DFT results

* Li3Au (Fm-3m), neutral Li-on-Au antisite, 32-atom cell: GGA-PBE density of states within about 0.4 eV of the Fermi level 0.345 states/eV per atom
* 3R-Nb2CS2, 2D sheet, 3-layer: PBE+D3(BJ) work function 5.54 eV
* triclinic LaB2O4Cl (P-1), Ge-on-B substitution (site 1 of 2), sublattice concentration 1/8: HSE06@PBE calculated widest gap near the Fermi level 3.259 eV, calculated gap between filled and empty levels 1.649 eV, net spin moment of the cell 1 μB, largest spin moment on one atom 0.218 μB
* WMoSSe3 (P3m1), Br substituting for S, 1 in 4: rev-vdW-DF2 calculated widest gap near the Fermi level 0.667 eV, calculated gap between filled and empty levels 0.000 eV
* anatase hafnium(IV) oxide (001) surface, film thickness 10.5 Å: HSE06@PBE electron affinity 1.64 eV [experiment: HfO2 (phase not stated): electron affinity = 2.5 eV]
* orthorhombic Cr2PAs (100) surface (Pmn21), film thickness 6.2 Å: PW91 (remark: doubtful) density of states within about 0.2 eV of the Fermi level 1.131 states/eV per atom
* monoclinic ZrTiSi2Ge2 (P2), W-on-Zr substitution (next to 6 Ge and 4 Si), sublattice concentration 1/4: GGA-PBEsol density of states within about 0.4 eV of the Fermi level 0.301 states/eV per atom
* tetragonal TaRuN (P4/nmm): GGA-PBE lowest optical phonon at the zone centre (negative if imaginary) 60.41 cm⁻¹
* Ba2OS (R-3m), neutral O vacancy, 28-atom cell: optB88-vdW (remark: doubtful: a missing or small moment may come from starting with too little spin, or none) net spin moment of the cell 0.000 μB, largest spin moment on one atom 0.000 μB
* orthorhombic CdHgS2 (Pca21): HSE06@PBE calculated band gap 1.21 eV
* 1T-SnSSe: PET-OMat-S (machine-learned potential) (remark: doubtful: it includes the strain energy of another functional's geometry) formation energy -0.33 eV/atom
* alpha-Al2O3 (R-3c), H substituting for O, 1 in 24: GGA-PBE net spin moment of the cell 1 μB, largest spin moment on one atom 0.059 μB
* tetragonal Co2FeAl (P4/mmm): LDA density of states within about 0.4 eV of the Fermi level 0.568 states/eV per atom, spin polarisation near the Fermi level -19.94 %, largest spin moment on one atom 2.763 μB [experiment: CoFe0.5Al0.5 (Pm-3m): ordered moment = 2.68 μB (film, 10 nm, for Fe, 300 K, XMCD sum rules)]
* MgAg (R-3m), (10-10) surface, 5.2 Å film: GGA-PBE work function 3.37 eV
* trigonal CdZnTe2 (11-20) surface (P3m1), film thickness 6.6 Å: r²SCAN electron affinity 3.40 eV
* trigonal Ga2SeS (P3m1), 2D sheet, 1-layer slab: HSE06@PBE (remark: doubtful) electron affinity 3.55 eV
* aluminium nitride (10-10) surface, film thickness 5.4 Å: PBE+D3 ionization potential 5.61 eV [experiment: AlN (P63mc): ionisation energy = 9.5 eV (air-exposed epitaxial film, unchanged after sputter and anneal, synchrotron ARUPS)]
* cubic CuAu7 (Fm-3m), Zn-on-Cu substitution, sublattice concentration 1/4: GGA-PBE density of states within about 0.4 eV of the Fermi level 0.303 states/eV per atom
* rhombohedral InGaSbBi (R3m): PET-OMat-S (machine-learned potential) bulk modulus 35 GPa
* 2H-MoSe2 (P63/mmc), Sb substituting for Mo, 1 in 8: rev-vdW-DF2 substitution energy 4.60 eV
* Ba2N (R-3m), (11-20) surface, 10.1 Å film: GGA-PBEsol density of states within about 0.2 eV of the Fermi level 0.386 states/eV per atom
* trigonal In2NAs (11-20) surface (P3m1), film thickness 3.9 Å: GGA-PBEsol ionization potential 5.16 eV
* monoclinic Ga7AlN8 (Cm), Si-on-N substitution (site 2 of 6), sublattice concentration 1/24: HSEsol calculated widest gap near the Fermi level 1.170 eV, calculated gap between filled and empty levels 0.856 eV, net spin moment of the cell 1 μB, largest spin moment on one atom 0.175 μB
* orthorhombic TaNbBi2 (010) surface (Imm2), film thickness 7.8 Å: GGA-PBE surface energy 0.32 J/m2